Formula & Space group & Functional & Theoretical band gap [eV] & experiment \\
\hline
Ca$_{4}$HfSi$_{4}$O$_{14}$·5H$_{2}$O & P1 & HSE06 & 5.85 & - \\
Sc$_{2}$GeSe$_{5}$ & R$\bar{3}$m & r²SCAN+rVV10 & 0.34 & - \\
In$_{2}$Se$_{3}$ (diindium triselenide) & R3m & DD-RSH-CAM with spin-orbit coupling & 1.66 & band gap = 1.25 eV (alpha (3R), rhombohedral layered, 300 K, scanning tunnelling spectroscopy) \\
Zn2Ga3Ge5 & C2 & r2SCAN & 0.00 & - \\
Y$_{3}$IrO$_{6}$ & R$\bar{3}$ & r2SCAN & 2.46 & - \\
Ca$_{2}$Mg$_{4}$NiSe$_{7}$ & R$\bar{3}$m & HSE06 & 2.24 & - \\
SrZn$_{2}$O$_{3}$ & Immm & r2SCAN & 1.86 & - \\
Ni$_{2}$ScNbO$_{6}$ & R3 & r²SCAN+U & 3.50 & - \\